Relaxed structures from a DFT study of Mo on Cd's site in CdTe (F-43m)

They can include metastable forms and reference structures, such as a clean host or a free molecule. Learned potentials proposed many of the starting structures, and made any amorphous part.

A periodic cell (Cd63MoTe64, charge +2, net moment 2 μB), relaxed in r2SCAN+rVV10:
128
Lattice="-13.0339 0 13.0339 0 13.0339 13.0339 -13.0339 13.0339 0" pbc="T T T"
Mo 0 0 0
Cd -3.287 3.291 0.064
Cd -9.746 9.755 0.057
Cd -3.294 0.068 3.294
Cd -6.533 3.278 3.271
Cd -0.064 3.29 3.285
Cd -9.766 6.516 3.269
Cd -3.273 6.538 3.274
Cd -12.98 9.754 3.289
Cd -6.507 9.774 3.272
Cd -9.751 12.986 3.283
Te -4.886 4.89 4.889
Te -8.146 8.153 4.889
Te -11.414 11.421 4.903
Te -14.655 14.659 4.909
Cd -6.516 0.009 6.518
Cd -9.765 3.276 6.501
Cd -3.269 3.277 6.534
Cd -13.032 6.521 6.521
Cd -6.516 6.522 6.519
Cd -16.29 9.782 6.533
Cd -9.764 9.774 6.527
Cd -3.268 9.772 6.51
Cd -9.779 16.295 6.529
Cd -13.032 13.037 6.562
Te -8.147 4.889 8.147
Te -11.41 8.154 8.146
Te -4.885 8.152 8.15
Te -8.145 11.418 8.146
Te -17.918 14.66 8.149
Te -14.654 17.928 8.149
Te -14.666 11.405 8.156
Te -11.401 14.672 8.155
Cd -9.738 0.069 9.739
Cd -12.969 3.291 9.748
Cd -0.052 9.754 9.747
Cd -6.5 3.277 9.765
Cd -16.287 6.532 9.781
Cd -9.761 6.538 9.761
Cd -3.264 6.515 9.768
Cd -19.538 9.783 9.78
Cd -13.027 9.786 9.782
Cd -6.526 9.773 9.764
Cd -16.285 13.044 9.783
Cd -9.78 13.034 9.78
Cd -3.282 12.986 9.753
Cd -13.039 16.292 9.782
Cd -6.528 16.295 9.779
Cd -9.78 19.545 9.781
Te -11.411 4.914 11.412
Te -14.666 8.16 11.402
Te -8.144 8.154 11.411
Te -17.912 11.404 11.402
Te -11.405 11.412 11.407
Te -4.902 11.419 11.414
Te -21.158 14.659 11.413
Te -14.66 14.666 11.408
Te -8.154 14.672 11.402
Te -17.918 17.928 11.413
Te -11.402 17.918 11.403
Te -14.65 21.172 11.416
Cd -9.746 3.292 12.971
Cd -19.547 6.522 13.037
Cd -6.518 6.521 13.033
Cd -13.034 6.566 13.034
Cd -16.286 9.785 13.041
Cd -9.781 9.785 13.028
Cd -3.286 9.753 12.979
Cd -19.505 13.037 13.036
Cd -13.034 13.037 13.034
Cd -6.561 13.037 13.032
Cd -16.286 16.293 13.03
Cd -9.781 16.292 13.04
Cd -13.032 19.515 13.036
Te -24.545 14.562 14.556
Te -14.562 24.549 14.564
Te -14.656 4.914 14.656
Te -17.922 8.155 14.659
Te -11.402 8.159 14.667
Te -21.163 11.421 14.655
Te -14.661 11.412 14.663
Te -8.155 11.404 14.666
Te -17.912 14.671 14.668
Te -11.408 14.666 14.661
Te -4.91 14.659 14.656
Te -21.196 17.909 14.668
Te -14.666 17.918 14.668
Te -8.149 17.93 14.657
Te -17.907 21.199 14.668
Te -11.414 21.173 14.655
Cd -9.78 6.532 16.288
Cd -13.041 9.784 16.287
Cd -6.53 9.783 16.289
Cd -16.287 13.034 16.289
Cd -9.783 13.043 16.285
Cd -19.538 16.295 16.29
Cd -13.029 16.292 16.288
Cd -16.287 19.545 16.289
Te -14.657 8.153 17.924
Te -17.92 11.417 17.924
Te -11.402 11.404 17.913
Te -21.196 14.674 17.906
Te -14.667 14.672 17.915
Te -8.148 14.659 17.92
Te -24.434 17.908 17.904
Te -17.921 17.929 17.924
Te -11.412 17.929 17.92
Te -21.177 21.179 17.924
Te -14.668 21.199 17.911
Te -17.909 24.435 17.91
Cd -13.034 6.52 19.548
Cd -9.778 9.783 19.537
Cd -13.036 13.036 19.507
Cd -16.288 16.295 19.541
Cd -19.55 13.04 19.551
Cd -19.55 19.553 19.552
Te -14.654 11.42 21.167
Te -17.904 14.673 21.198
Te -11.412 14.658 21.159
Te -21.179 17.929 21.18
Te -14.667 17.909 21.199
Te -24.433 21.199 21.192
Te -17.924 21.18 21.181
Te -21.191 24.435 21.192
Te -17.903 17.909 24.436
Te -21.193 21.199 24.435
Te -14.554 14.564 24.546
Te -24.536 24.55 24.539

A periodic cell (Cd63MoTe64, net moment 2 μB), relaxed in r2SCAN+rVV10:
128
Lattice="-13.0339 0 13.0339 0 13.0339 13.0339 -13.0339 13.0339 0" pbc="T T T"
Cd -3.236 0.012 3.241
Cd -3.246 6.469 3.232
Cd -13.034 9.841 3.221
Cd -6.514 9.752 3.249
Cd -13.003 16.26 3.268
Cd -9.689 12.99 3.353
Te -4.887 4.876 4.886
Te -8.146 8.136 4.888
Te -11.395 11.394 4.919
Te -14.659 14.66 4.901
Cd -6.518 6.504 6.516
Cd -9.772 9.745 6.539
Cd -3.269 9.741 6.486
Cd -16.287 9.779 6.511
Cd -13.031 13.033 6.53
Cd -6.518 13.018 6.516
Cd -16.294 16.288 6.526
Cd -9.785 16.309 6.532
Cd -13.031 19.562 6.532
Te -8.149 4.875 8.146
Te -4.892 8.136 8.144
Te -11.405 8.119 8.163
Te -14.661 11.4 8.154
Te -8.145 11.395 8.151
Te -17.924 14.656 8.152
Te -11.404 14.668 8.155
Te -14.665 17.925 8.151
Cd -3.349 12.978 9.676
Cd -9.8 0.01 9.794
Cd -9.792 6.468 9.798
Cd -13.033 9.763 9.778
Cd -6.529 9.75 9.781
Cd -16.291 13.029 9.782
Cd -9.776 13.026 9.775
Cd -19.554 16.285 9.782
Cd -13.036 16.297 9.783
Cd -6.532 16.309 9.784
Cd -16.293 19.553 9.784
Te -11.416 4.825 11.424
Te -14.659 8.133 11.41
Te -8.16 8.122 11.405
Te -17.92 11.398 11.41
Te -11.405 11.397 11.404
Te -4.905 11.392 11.398
Te -21.183 14.658 11.415
Te -14.663 14.663 11.41
Te -8.152 14.664 11.402
Te -17.925 17.922 11.408
Te -11.407 17.932 11.407
Te -14.664 21.196 11.406
Cd -13.034 6.488 13.033
Cd -16.291 9.764 13.034
Cd -9.778 9.763 13.033
Cd -3.208 9.84 13.043
Cd -19.548 13.03 13.038
Cd -13.035 13.025 13.033
Cd -6.523 13.03 13.028
Cd -16.29 16.295 13.035
Cd -9.781 16.293 13.03
Cd -19.537 19.563 13.045
Cd -13.035 19.565 13.034
Mo -13.017 0.166 13.053
Cd -22.819 16.24 13.087
Te -14.65 4.827 14.645
Te -17.892 21.217 14.646
Te -14.558 24.586 14.555
Te -17.914 8.124 14.66
Te -11.41 8.133 14.657
Te -21.174 11.396 14.664
Te -14.664 11.398 14.662
Te -8.149 11.399 14.657
Te -24.404 14.558 14.726
Te -17.921 14.667 14.663
Te -11.408 14.662 14.658
Te -4.889 14.659 14.653
Te -21.181 17.928 14.662
Te -14.663 17.932 14.661
Te -8.148 17.922 14.657
Te -11.408 21.202 14.659
Cd -13.035 9.763 16.288
Cd -6.509 9.777 16.287
Cd -16.295 13.029 16.288
Cd -9.778 13.029 16.285
Cd -19.537 16.311 16.285
Cd -13.036 16.295 16.283
Cd -6.517 16.287 16.286
Cd -22.804 19.555 16.296
Cd -16.285 19.574 16.284
Cd -9.781 19.555 16.282
Te -14.666 8.118 17.9
Te -17.928 11.397 17.911
Te -11.408 11.4 17.912
Te -14.666 14.666 17.912
Te -8.147 14.656 17.915
Te -24.439 17.934 17.927
Te -17.912 17.947 17.915
Te -11.408 17.924 17.915
Te -21.178 21.193 17.922
Te -14.644 21.216 17.896
Te -17.904 24.448 17.905
Te -21.151 14.701 17.952
Cd -13.041 13.029 19.536
Cd -16.284 16.307 19.537
Cd -9.777 16.288 19.542
Cd -13.041 19.557 19.539
Cd -9.781 9.779 19.555
Cd -19.551 19.559 19.551
Cd -19.551 26.061 19.55
Te -14.681 11.386 21.139
Te -17.952 14.699 21.15
Te -11.412 14.659 21.167
Te -21.188 17.947 21.188
Te -14.656 17.918 21.189
Te -24.455 21.214 21.203
Te -17.922 21.191 21.181
Te -21.199 24.448 21.196
Cd -13.045 9.829 22.835
Cd -13.066 16.24 22.824
Cd -22.819 19.574 22.816
Cd -16.296 19.551 22.807
Cd -19.561 22.811 22.814
Te -14.69 14.503 24.397
Te -17.912 17.915 24.445
Te -21.213 21.218 24.458
Te -24.571 24.582 24.521
Cd -16.267 16.228 26.019
Cd -22.872 22.884 26.046
Cd -19.564 19.558 26.055

A periodic cell (Cd63MoTe64, charge +1, net moment 3 μB), relaxed in r2SCAN+rVV10:
128
Lattice="-13.0339 0 13.0339 0 13.0339 13.0339 -13.0339 13.0339 0" pbc="T T T"
Cd -9.789 9.804 0.03
Cd -3.251 6.49 3.249
Cd -13.003 9.802 3.25
Cd -3.248 0.036 3.252
Cd -6.523 3.264 3.26
Cd -9.774 6.516 3.257
Cd -6.501 9.746 3.263
Cd -13.035 16.282 3.276
Cd -9.675 12.971 3.362
Te -4.887 4.88 4.886
Te -8.146 8.133 4.888
Te -11.4 11.396 4.921
Te -14.653 14.657 4.904
Cd -6.517 0.001 6.516
Cd -9.772 3.265 6.506
Cd -3.263 3.265 6.526
Cd -6.518 6.507 6.516
Cd -9.769 9.745 6.535
Cd -3.27 9.744 6.493
Cd -16.287 9.781 6.519
Cd -13.029 13.032 6.548
Cd -6.517 13.014 6.517
Cd -9.777 16.305 6.539
Cd -13.032 19.557 6.525
Te -8.149 4.88 8.146
Te -4.89 8.134 8.143
Te -8.15 11.394 8.149
Te -17.922 14.659 8.147
Te -14.659 17.924 8.148
Te -11.409 8.127 8.158
Te -14.664 11.399 8.156
Te -11.401 14.669 8.157
Cd -3.359 12.968 9.672
Cd -9.784 0.036 9.781
Cd -6.511 3.264 9.772
Cd -16.293 6.523 9.774
Cd -9.784 6.491 9.783
Cd -3.262 6.514 9.774
Cd -6.537 9.745 9.767
Cd -19.551 9.781 9.782
Cd -13.031 9.77 9.78
Cd -0.033 9.8 9.781
Cd -16.29 13.036 9.78
Cd -9.777 13.026 9.779
Cd -13.037 16.295 9.782
Cd -6.532 16.304 9.781
Cd -9.781 19.566 9.782
Te -11.421 4.855 11.422
Te -14.663 8.139 11.406
Te -8.158 8.126 11.408
Te -17.913 11.4 11.406
Te -11.405 11.398 11.407
Te -4.919 11.394 11.397
Te -21.169 14.658 11.415
Te -14.662 14.662 11.407
Te -8.154 14.668 11.402
Te -17.922 17.924 11.409
Te -11.402 17.926 11.401
Te -14.658 21.18 11.407
Mo -13.033 0.154 13.036
Cd -13.033 6.524 13.036
Cd -16.289 9.77 13.037
Cd -9.778 9.77 13.032
Cd -3.248 9.8 12.999
Cd -19.525 13.033 13.039
Cd -13.034 13.03 13.034
Cd -6.543 13.031 13.028
Cd -22.803 16.277 13.035
Cd -16.289 16.293 13.03
Cd -9.781 16.295 13.035
Cd -3.258 16.27 13.034
Cd -13.034 19.539 13.033
Cd -19.545 19.556 13.037
Cd -6.522 19.554 13.031
Te -14.545 24.555 14.543
Te -14.645 4.853 14.648
Te -17.91 8.127 14.659
Te -11.402 8.138 14.664
Te -21.151 11.397 14.668
Te -14.661 11.397 14.663
Te -8.154 11.399 14.663
Te -24.401 14.535 14.711
Te -17.913 14.668 14.667
Te -11.407 14.664 14.66
Te -4.898 14.656 14.652
Te -21.187 17.916 14.665
Te -14.667 17.924 14.662
Te -8.147 17.924 14.658
Te -17.9 21.209 14.651
Te -11.41 21.181 14.658
Cd -9.771 6.525 16.296
Cd -13.035 9.769 16.288
Cd -6.516 9.782 16.287
Cd -16.289 13.027 16.289
Cd -9.779 13.037 16.287
Cd -19.532 16.305 16.289
Cd -13.032 16.296 16.284
Cd -16.285 19.565 16.284
Te -14.659 8.126 17.908
Te -17.921 11.396 17.914
Te -11.403 11.399 17.912
Te -14.665 14.669 17.911
Te -8.146 14.659 17.919
Te -24.434 17.919 17.919
Te -17.916 17.945 17.916
Te -11.409 17.925 17.918
Te -21.177 21.19 17.922
Te -14.652 21.209 17.9
Te -17.901 24.447 17.902
Te -21.15 14.697 17.953
Cd -9.779 9.781 19.549
Cd -13.041 13.029 19.522
Cd -16.288 16.304 19.531
Cd -13.036 19.556 19.543
Cd -19.549 19.562 19.552
Te -14.671 11.393 21.146
Te -17.95 14.695 21.15
Te -11.414 14.656 21.163
Te -21.182 17.945 21.187
Te -14.664 17.916 21.186
Te -24.448 21.209 21.2
Te -17.922 21.19 21.181
Te -21.2 24.446 21.2
Cd -13.028 16.279 22.797
Te -14.697 14.527 24.392
Te -17.91 17.913 24.441
Te -21.202 21.209 24.452
Te -24.562 24.558 24.552

A periodic cell (Cd26MoTe27, charge +1, net moment 3 μB), relaxed in r2SCAN+rVV10:
54
Lattice="9.7754 0 -9.7754 0 9.7754 -9.7754 9.7754 9.7754 0" pbc="T T T"
Te 17.998 18.023 -18.018
Te 11.407 11.283 -17.916
Te 14.663 14.654 -17.925
Cd 9.787 6.544 -16.286
Te 14.667 11.423 -14.663
Te 11.406 14.653 -14.664
Te 17.93 14.652 -14.662
Te 14.665 17.902 -14.665
Te 11.395 8.139 -14.643
Te 8.142 11.397 -14.647
Cd 6.536 6.515 -13.021
Cd 13.025 6.506 -13.028
Cd 9.774 9.786 -13.015
Cd 13.03 13.037 -13.025
Te 11.389 4.858 -11.389
Te 8.148 8.134 -11.407
Te 14.634 8.137 -11.399
Te 17.933 11.25 -11.399
Te 4.903 11.393 -11.405
Te 11.401 11.403 -11.402
Te 14.671 14.649 -11.4
Te 8.156 14.675 -11.395
Te 11.313 18.018 -11.327
Mo 9.784 0.058 -9.772
Cd 6.522 3.238 -9.753
Cd 3.274 6.539 -9.767
Cd 9.777 6.529 -9.774
Cd 16.277 6.534 -9.789
Cd 6.542 9.783 -9.778
Cd 13.015 9.785 -9.772
Cd 9.778 13.035 -9.775
Te 8.16 4.858 -8.162
Te 4.911 8.139 -8.158
Te 8.152 11.403 -8.152
Te 11.394 14.68 -8.161
Te 11.403 8.135 -8.147
Te 14.642 11.398 -8.144
Cd 6.495 0.051 -6.495
Cd 3.248 3.303 -6.522
Cd 9.757 3.25 -6.508
Cd 6.522 6.506 -6.524
Cd 13.022 6.518 -6.53
Cd 3.314 9.73 -6.463
Cd 9.779 9.784 -6.534
Cd 6.528 13.04 -6.524
Te 4.886 4.884 -4.888
Te 8.151 8.135 -4.916
Te 11.408 11.396 -4.905
Cd 3.284 0.046 -3.279
Cd 0.023 3.242 -3.257
Cd 9.766 6.532 -3.275
Cd 6.464 9.726 -3.311
Cd 6.524 3.299 -3.247
Cd 3.265 3.247 -0.016

A periodic cell (Cd26MoTe27, charge +2, net moment 2 μB), relaxed in HSE06 with forces of up to 0.13 eV/Å left:
54
Lattice="9.7754 0 -9.7754 0 9.7754 -9.7754 9.7754 9.7754 0" pbc="T T T"
Te 11.261 11.276 -18.07
Te 18.001 18.016 -18.002
Te 14.662 14.652 -17.917
Te 14.664 11.413 -14.663
Te 11.409 14.651 -14.667
Te 17.919 14.653 -14.66
Te 14.662 17.913 -14.664
Te 11.4 8.156 -14.649
Te 8.156 11.392 -14.642
Cd 6.529 6.53 -13.02
Cd 9.778 9.778 -13.001
Cd 13.02 13.025 -13.018
Te 11.398 4.907 -11.397
Te 8.143 8.141 -11.406
Te 14.65 8.156 -11.399
Te 4.91 11.394 -11.393
Te 11.4 11.402 -11.401
Te 8.158 14.652 -11.395
Te 14.662 14.654 -11.406
Te 18.057 11.29 -11.265
Te 11.329 18.017 -11.32
Cd 9.775 6.556 -9.775
Cd 6.549 9.779 -9.771
Cd 13.002 9.778 -9.776
Cd 9.776 13.018 -9.774
Mo 9.769 19.482 -9.782
Cd 6.487 3.296 -9.701
Cd 3.295 6.497 -9.709
Te 8.152 4.907 -8.153
Te 14.64 11.392 -8.157
Te 11.392 14.651 -8.155
Te 11.404 8.14 -8.144
Te 4.903 8.157 -8.149
Te 8.15 11.401 -8.148
Cd 6.477 0.083 -6.476
Cd 3.26 3.275 -6.513
Cd 9.703 3.293 -6.489
Cd 0.061 6.496 -6.479
Cd 6.507 6.52 -6.501
Cd 13.023 6.53 -6.528
Cd 3.28 9.735 -6.494
Cd 9.772 9.776 -6.545
Cd 6.534 13.026 -6.529
Te 4.887 4.877 -4.888
Te 8.153 8.153 -4.897
Te 11.392 11.392 -4.908
Cd 3.302 0.085 -3.297
Cd 0.075 3.296 -3.285
Cd 6.517 3.277 -3.259
Cd 3.273 6.521 -3.269
Cd 9.723 6.495 -3.29
Cd 6.499 9.736 -3.276
Cd 3.288 3.295 -0.07
Cd 6.485 6.496 -0.058

A periodic cell (Cd26MoTe27, charge +1, net moment 3 μB), relaxed in HSE06:
54
Lattice="9.7754 0 -9.7754 0 9.7754 -9.7754 9.7754 9.7754 0" pbc="T T T"
Te 18.019 18.037 -18.025
Te 11.42 11.274 -17.897
Te 14.674 14.676 -17.932
Cd 9.774 13.033 -16.27
Te 14.664 11.444 -14.661
Te 17.932 14.675 -14.673
Te 14.664 17.933 -14.662
Te 11.408 8.134 -14.634
Te 8.157 11.395 -14.648
Te 11.402 14.677 -14.648
Cd 6.52 6.526 -13.028
Cd 9.78 9.778 -13.009
Cd 13.021 13.051 -13.008
Te 11.384 4.847 -11.384
Te 8.146 8.135 -11.401
Te 14.634 8.132 -11.413
Te 17.91 11.254 -11.424
Te 4.895 11.395 -11.393
Te 11.402 11.404 -11.397
Te 8.15 14.663 -11.402
Te 14.658 14.674 -11.386
Te 11.299 18.035 -11.31
Mo 9.778 0.104 -9.774
Cd 9.776 6.529 -9.773
Cd 6.534 9.777 -9.771
Cd 13.02 9.775 -9.777
Cd 3.268 13.028 -9.774
Cd 9.774 13.038 -9.775
Cd 16.293 13.019 -9.769
Cd 3.252 6.549 -9.743
Te 8.167 4.846 -8.164
Te 8.148 11.403 -8.15
Te 14.654 11.394 -8.157
Te 11.396 14.665 -8.152
Te 4.911 8.136 -8.14
Te 11.404 8.136 -8.148
Cd 6.517 0.049 -6.511
Cd 3.257 3.27 -6.521
Cd 0.031 6.55 -6.52
Cd 6.526 6.478 -6.533
Cd 13.034 6.529 -6.519
Cd 9.771 9.777 -6.535
Cd 6.535 13.05 -6.533
Cd 3.33 9.722 -6.439
Te 4.885 4.871 -4.889
Te 8.137 8.13 -4.921
Te 11.393 11.395 -4.903
Cd 3.261 0.049 -3.262
Cd 6.516 3.269 -3.255
Cd 9.744 6.546 -3.257
Cd 6.445 9.715 -3.333
Cd 9.783 13.028 -3.269
Cd 3.245 6.479 -3.246
Cd 6.522 6.547 -0.032

A periodic cell (Cd26MoTe27, net moment 2 μB), relaxed in HSE06:
54
Lattice="9.7754 0 -9.7754 0 9.7754 -9.7754 9.7754 9.7754 0" pbc="T T T"
Cd 13.026 12.992 -19.501
Cd 16.341 16.349 -19.536
Te 18.049 18.033 -18.023
Te 11.421 11.306 -17.862
Te 14.672 14.681 -17.939
Cd 9.784 6.565 -16.302
Cd 6.557 9.778 -16.319
Cd 9.789 13.034 -16.268
Cd 16.306 13.066 -16.307
Te 8.152 11.394 -14.653
Te 14.665 11.448 -14.66
Te 17.931 14.681 -14.667
Te 14.665 17.951 -14.661
Te 11.416 8.126 -14.628
Te 11.405 14.686 -14.648
Cd 6.506 6.528 -13.032
Cd 9.781 9.78 -13.017
Cd 6.517 13.036 -13.024
Cd 13.031 13.066 -13.007
Te 17.915 11.279 -11.454
Te 11.393 4.827 -11.382
Te 8.149 8.131 -11.397
Te 14.65 8.125 -11.409
Te 4.881 11.391 -11.398
Te 11.407 11.406 -11.396
Te 8.148 14.668 -11.409
Te 14.66 14.679 -11.376
Te 11.268 18.04 -11.309
Mo 9.779 0.147 -9.773
Cd 9.775 6.5 -9.774
Cd 6.518 9.776 -9.772
Cd 13.034 9.775 -9.775
Cd 16.311 12.977 -9.825
Cd 9.776 13.053 -9.773
Cd 12.979 16.356 -9.796
Te 8.153 4.825 -8.172
Te 11.4 8.13 -8.153
Te 8.144 11.406 -8.153
Te 14.667 11.39 -8.152
Te 4.892 8.128 -8.147
Te 11.401 14.671 -8.143
Cd 6.522 6.472 -6.552
Cd 13.048 6.534 -6.513
Cd 9.77 9.776 -6.53
Cd 13.032 13.037 -6.526
Cd 3.318 9.739 -6.447
Te 4.885 4.867 -4.889
Te 8.13 8.12 -4.929
Te 11.397 11.391 -4.9
Cd 6.461 9.733 -3.327
Cd 9.763 13.016 -3.267
Cd 3.247 6.473 -3.229
Cd 9.767 6.564 -3.247
Cd 12.996 9.777 -3.229

A periodic cell (Cd26MoTe27, charge -1, net moment 3 μB), relaxed in HSE06:
54
Lattice="9.7754 0 -9.7754 0 9.7754 -9.7754 9.7754 9.7754 0" pbc="T T T"
Cd 13.025 13.046 -19.504
Te 18.11 17.917 -18.058
Te 11.368 11.414 -17.919
Te 14.671 14.689 -17.906
Cd 16.429 19.442 -16.399
Cd 13.01 9.831 -16.304
Cd 9.802 13.072 -16.272
Cd 16.291 13.054 -16.276
Cd 13.074 16.349 -16.26
Te 11.418 8.145 -14.661
Te 8.15 11.393 -14.695
Te 14.671 11.404 -14.654
Te 11.435 14.692 -14.65
Te 17.908 14.7 -14.66
Te 14.672 18.017 -14.657
Cd 9.772 3.305 -13.039
Cd 13.056 6.548 -13.012
Cd 6.493 6.578 -13.045
Cd 9.783 9.799 -13.046
Cd 16.333 9.819 -13.007
Cd 6.495 12.984 -13.044
Cd 13.057 13.053 -13.025
Cd 9.784 16.285 -12.999
Cd 12.914 19.442 -12.913
Te 11.417 4.904 -11.394
Te 14.708 8.145 -11.386
Te 8.147 8.169 -11.397
Te 4.838 11.388 -11.399
Te 11.423 11.401 -11.401
Te 17.963 11.425 -11.405
Te 8.13 14.607 -11.421
Te 14.666 14.696 -11.399
Te 11.231 17.924 -11.25
Mo 9.769 0.074 -9.774
Cd 6.542 3.275 -9.803
Cd 9.781 6.54 -9.766
Cd 6.491 9.8 -9.766
Cd 13.074 9.795 -9.766
Cd 9.785 13.042 -9.766
Cd 12.987 16.305 -9.78
Cd 6.58 16.294 -9.746
Te 8.148 4.9 -8.139
Te 4.862 8.148 -8.144
Te 11.416 8.166 -8.138
Te 8.143 11.402 -8.132
Te 14.727 11.388 -8.143
Te 11.435 14.609 -8.114
Cd 3.299 3.208 -6.492
Cd 0.018 6.516 -6.527
Cd 6.515 6.547 -6.517
Cd 9.782 9.796 -6.486
Te 4.895 4.885 -4.88
Te 8.153 8.138 -4.87
Te 11.412 11.395 -4.844

A periodic cell (Cd26MoTe27, charge -1, net moment 5 μB), relaxed in HSE06 with forces of up to 0.12 eV/Å left:
54
Lattice="9.7754 0 -9.7754 0 9.7754 -9.7754 9.7754 9.7754 0" pbc="T T T"
Cd 13.019 13.048 -19.502
Te 11.395 11.427 -17.915
Te 14.67 14.677 -17.913
Te 17.969 17.888 -17.937
Cd 13.011 9.839 -16.305
Cd 9.814 13.058 -16.292
Cd 16.289 13.056 -16.272
Cd 13.057 16.325 -16.273
Cd 16.364 19.504 -16.335
Te 11.422 8.145 -14.669
Te 8.156 11.401 -14.68
Te 14.67 11.404 -14.655
Te 11.419 14.679 -14.654
Te 17.923 14.685 -14.657
Te 14.67 17.964 -14.656
Cd 9.759 3.289 -13.02
Cd 13.053 6.548 -13.016
Cd 6.511 6.553 -13.033
Cd 9.791 9.791 -13.045
Cd 16.331 9.832 -13.005
Cd 6.504 12.998 -13.035
Cd 13.057 13.056 -13.032
Cd 9.788 16.294 -13.008
Cd 12.979 19.505 -12.974
Te 11.419 4.902 -11.4
Te 14.707 8.145 -11.397
Te 8.151 8.166 -11.394
Te 4.854 11.398 -11.394
Te 11.424 11.402 -11.402
Te 17.936 11.439 -11.407
Te 8.14 14.63 -11.41
Te 14.668 14.684 -11.395
Te 11.371 17.892 -11.371
Mo 9.772 0.057 -9.774
Cd 6.546 3.278 -9.805
Cd 9.783 6.533 -9.766
Cd 6.493 9.791 -9.76
Cd 13.073 9.788 -9.772
Cd 9.785 13.042 -9.765
Cd 13.009 16.303 -9.779
Cd 6.558 16.296 -9.749
Te 8.147 4.901 -8.134
Te 4.861 8.147 -8.134
Te 11.414 8.163 -8.139
Te 8.142 11.402 -8.132
Te 14.711 11.397 -8.144
Te 11.426 14.631 -8.124
Cd 3.291 3.222 -6.499
Cd 0.01 6.522 -6.521
Cd 6.517 6.547 -6.514
Cd 9.777 9.789 -6.487
Te 4.895 4.883 -4.88
Te 8.147 8.142 -4.864
Te 11.408 11.402 -4.857

A periodic cell (Cd26MoTe27, charge +4), relaxed in HSE06 with forces of up to 0.11 eV/Å left:
54
Lattice="9.7754 0 -9.7754 0 9.7754 -9.7754 9.7754 9.7754 0" pbc="T T T"
Te 11.199 11.204 -18.135
Te 18.052 18.057 -18.054
Te 14.687 14.683 -17.88
Te 14.67 11.473 -14.656
Te 17.888 14.676 -14.677
Te 14.665 17.891 -14.663
Te 11.39 8.158 -14.634
Te 8.172 11.366 -14.632
Te 11.446 14.683 -14.638
Cd 6.54 6.548 -13.009
Cd 9.785 9.768 -12.969
Cd 12.996 13.017 -12.989
Te 11.379 4.913 -11.38
Te 8.143 8.142 -11.406
Te 14.634 8.154 -11.394
Te 4.916 11.366 -11.375
Te 11.398 11.394 -11.399
Te 8.162 14.623 -11.388
Te 14.647 14.675 -11.438
Te 11.278 18.058 -11.268
Te 18.108 11.222 -11.211
Cd 9.775 6.593 -9.775
Cd 6.582 9.768 -9.764
Cd 12.971 9.764 -9.787
Cd 9.772 12.98 -9.777
Mo 9.766 19.496 -9.785
Cd 6.369 3.403 -9.623
Cd 3.342 6.436 -9.648
Te 8.169 4.912 -8.173
Te 4.916 8.157 -8.159
Te 8.152 11.394 -8.15
Te 14.63 11.363 -8.177
Te 11.381 14.623 -8.168
Te 11.404 8.142 -8.146
Cd 9.763 9.763 -6.577
Cd 6.562 13.018 -6.554
Cd 3.264 3.264 -6.513
Cd 6.499 6.503 -6.499
Cd 13.012 6.554 -6.539
Cd 6.414 0.128 -6.414
Cd 0.126 6.437 -6.432
Cd 3.407 9.638 -6.368
Cd 9.611 3.431 -6.344
Te 4.883 4.861 -4.891
Te 8.156 8.152 -4.916
Te 11.375 11.364 -4.92
Cd 3.365 0.129 -3.364
Cd 0.154 3.405 -3.406
Cd 6.393 9.646 -3.383
Cd 6.507 3.266 -3.265
Cd 9.655 6.445 -3.331
Cd 3.277 6.504 -3.275
Cd 3.425 3.427 -0.159
Cd 6.442 6.443 -0.122

A periodic cell (Cd26MoTe27, charge -2, net moment 2 μB), relaxed in HSE06:
54
Lattice="9.7754 0 -9.7754 0 9.7754 -9.7754 9.7754 9.7754 0" pbc="T T T"
Cd 13.01 13.006 -19.475
Cd 16.364 16.334 -19.49
Te 18.104 18.017 -18.099
Te 11.361 11.328 -17.959
Te 14.667 14.683 -17.92
Cd 19.491 16.331 -16.358
Cd 16.398 19.453 -16.395
Cd 13.021 9.807 -16.3
Cd 9.842 13.008 -16.311
Cd 16.286 13.063 -16.282
Cd 13.066 16.321 -16.265
Te 11.399 8.122 -14.674
Te 8.143 11.392 -14.688
Te 14.666 11.412 -14.661
Te 11.414 14.679 -14.663
Te 17.917 14.685 -14.663
Te 14.663 17.998 -14.66
Cd 9.779 9.781 -13.056
Cd 16.265 16.32 -13.054
Cd 13.017 6.519 -13.014
Cd 16.31 9.799 -13.023
Cd 6.513 13.01 -13.032
Cd 19.483 13.008 -13.014
Cd 13.048 13.061 -13.037
Cd 9.843 16.33 -12.967
Cd 12.928 19.456 -12.929
Te 11.402 4.85 -11.402
Te 8.148 8.143 -11.398
Te 14.676 8.123 -11.4
Te 17.971 11.323 -11.371
Te 4.858 11.392 -11.403
Te 11.408 11.399 -11.408
Te 8.136 14.646 -11.418
Te 14.659 14.686 -11.398
Te 11.211 18.031 -11.226
Cd 16.32 12.998 -9.854
Mo 9.769 0.103 -9.771
Cd 9.776 6.49 -9.772
Cd 6.491 9.783 -9.768
Cd 13.059 9.781 -9.776
Cd 9.777 13.061 -9.772
Cd 12.956 16.345 -9.841
Te 8.144 4.848 -8.151
Te 4.871 8.124 -8.151
Te 11.401 8.141 -8.148
Te 8.142 11.4 -8.141
Te 14.691 11.39 -8.147
Te 11.418 14.647 -8.134
Cd 6.534 6.52 -6.537
Cd 9.774 9.782 -6.489
Cd 13.043 13.011 -6.514
Te 4.889 4.881 -4.887
Te 8.152 8.118 -4.879
Te 11.406 11.395 -4.864
